DFT results

* Zr2OsCu (P4/mmm): DFT-PBE elastic constant C13 117.4 GPa, elastic constant C33 195.3 GPa, elastic constant C44 60.93 GPa, Poisson's ratio (Voigt–Reuss–Hill average) 0.332, longitudinal sound speed in the polycrystalline material 4.750 km/s, v_t (polycrystal) 2.383 km/s
* InGaAlAs3 (P3m1), neutral As-on-In antisite, 24-atom cell, from the pure elements: DFT-r2SCAN energy of formation 1.9 eV
* α-SnS, two-dimensional crystal, thickness of 2 layers: DFT (LDA) VBM depth below vacuum 4.8 eV; vs experiment: SnS (Pnma): ionisation energy 4.71 eV (single crystal, 300 K, XPS)
* graphite (C) (P63/mmc), sheet, 1 layer: MS2 (remark: doubtful) E_vac − E_F 4.0 eV; vs experiment: C (graphene, P63/mmc): work function 4.34 eV (monolayer, film)